Ba5Sm8Mn4O21 (I4/m): calculated and measured properties

### Volume
| source | value | notes |
|---|---|---|
| expt. | 15.24 Å³/atom | diffraction |
| r2SCAN+U | 15.31 Å³/atom | calculated |